First-principles data

Measurements on unstrained GaP (F-43m) find a volume of 20.24 Å³/atom (diffraction). Calculations on rhombohedral GaP (space group R-3m, no. 166) (+2.4% (0001) biaxial strain) with DFT-PBE yield a V/N of 22.3 Å3/atom.
Measurements on Ge (Fd-3m) find a volume of 22.64 Å³/atom (298 K, diffraction). With DFT-PBE, we obtain for diamond-cubic Ge (space group Fd-3m) a V/N of 23.9 Å3/atom.
Experiment gives ZrSiO4 (I41/amd) a volume of 10.90 Å³/atom (diffraction). Calculations on tetragonal ZrSiO4 (space group P4/mmm, no. 123) with MACE-MPA-0 (machine-learned potential) yield a V/N of 9.7 Å3/atom.
With DFT-PBEsol, we obtain for orthorhombic CaMgCrO4 (space group Fmm2, no. 42) (remark: not the ground state) a V/N of 10.9 Å3/atom.
With DFT-r2SCAN, we obtain for hexagonal Ca2PBr (space group P-6m2, no. 187) a V/N of 31.7 Å3/atom.
Calculations on Pb2TeS (space group R-3m) (-1% uniaxial strain along [11-20]) with DFT-PBE yield a V/N of 31.3 Å3/atom.
Experimentally, NiSi (Pnma) has a volume of 12.09 Å³/atom (diffraction). With DFT (LDA), we obtain for ε-FeSi-type NiSi a V/N of 10.9 Å3/atom.
Calculations on rhombohedral ZrTaNbVC4 (space group R3m, no. 160) (+3% (0001) biaxial strain) with DFT-PBEsol yield a V/N of 11.2 Å3/atom.
In experiments on unstrained AlN (P63mc), the volume is 10.43 Å³/atom (diffraction). With revPBE+D3(BJ), we obtain for AlN (-1% (10-10) biaxial strain) a V/N of 10.0 Å3/atom.
With SevenNet-l3i5 (machine-learned potential), we obtain for MgSnN2 (space group P3m1) a V/N of 14.5 Å3/atom.
Calculations on GeC7 (space group P-43m) (+0.5% biaxial strain in the (001) plane) with DFT-PBEsol yield a V/N of 7.1 Å3/atom.
As measured, ZrPtSi (Pnma) has a volume of 16.17 Å³/atom (295 K, diffraction). Calculations on tetragonal ZrPtSi (space group P4222, no. 93) with DFT-PBEsol yield a V/N of 19.0 Å3/atom.
Calculations on monoclinic SnSi2Ge3 (space group Cm, no. 8) (ordered variant in Imm2) with LAK yield a V/N of 24.6 Å3/atom.
Calculations on trigonal MnFeCo4Ni2 (space group P3m1, no. 156) (-1% (0001) biaxial strain) with PET-OMat-S (machine-learned potential) yield a V/N of 10.7 Å3/atom.
With MACE-MPA-0 (machine-learned potential), we obtain for W2GeSi3 (space group Cm) a V/N of 13.9 Å3/atom.
With PET-MAD-S 1.6+D3(BJ) (machine-learned potential), we obtain for monoclinic ordered Hg0.5Zn0.5S (space group Cm, no. 8) (-0.8% (001) biaxial strain) a V/N of 22.1 Å3/atom.